DFT results

Within SevenNet-l3i5 (machine-learned potential), Al2NbRh4Ti (Pmm2) is found to have a volume per atom of 15.0 Å^3/atom.

ClCs2I3Mg (Immm) was studied in HSE06 hybrid DFT, where its volume per atom equals 42.2 Å^3/atom.

Within DFT (PBEsol), Cd2Fe3Si (R-3m) (ε_biax = +1.6% in the (0001) plane) is found to have a volume per atom of 14.0 Å^3/atom.

B2 InPd was studied in r2SCAN meta-GGA, where its volume per atom equals 17.5 Å^3/atom.

When ZrGeO4 (I41/a) is measured, the volume is 10.41 Å³/atom (diffraction). ZrGeO4 (Cmmm) was studied in MACE-MPA-0 (machine-learned potential), where its volume per atom equals 11.5 Å^3/atom.

Measurements on O6Pb2SbY (C2/c) find a volume of 14.33 Å³/atom (300 K, diffraction). O6Pb2SbY (C2/m) was studied in DFT-LDA, where its volume per atom equals 13.8 Å^3/atom.

Within LAK, Ni2AuAg (Fm-3m) is found to have a volume per atom of 15.0 Å^3/atom.

Within DFT (PBEsol), ordered Si0.5Ge0.5O2 (Cc) is found to have a volume per atom of 15.6 Å^3/atom.